First-principles data

[HSE06+BSE] rubidium silver scandium sulfide (RbAgSc2S4) in #187, fixed RbKSc2S4 cell: refractive index at 589 nm including excitonic effects = 2.800
[HSE06+BSE] corundum-type Ga2O3, (10-10) plane strained biaxially by -2.4%: refractive index at 589 nm including excitonic effects = 2.066; vs measured: Ga2O3 (R-3c): refractive index 2.01 (film, 269 nm, at 633 nm, spectroscopic ellipsometry)
[G0W0+BSE] Sn3GeO8 in P-4m2, -1% biaxial strain in the (110) plane: refractive index at 589 nm including excitonic effects = 1.953
[HSE06+BSE] K2ZnGeO4 in I-4: refractive index at 589 nm including excitonic effects = 1.833
[G0W0+BSE] magnesium sulfide (MgS) in #136, fixed MgSe cell: refractive index at 589 nm including excitonic effects = 2.034; vs measured: unstrained MgS (Fm-3m): refractive index 2.271 (at 589 nm, 298 K)
[HSE06+BSE] Sr4S3Se in #221: refractive index at 589 nm including excitonic effects = 2.428
[HSE06+BSE] Rb4ClBr3 in Pm-3m: refractive index at 589 nm including excitonic effects = 1.759
[HSE06+BSE] AlGaB2N4 in #38: refractive index at 589 nm including excitonic effects = 2.290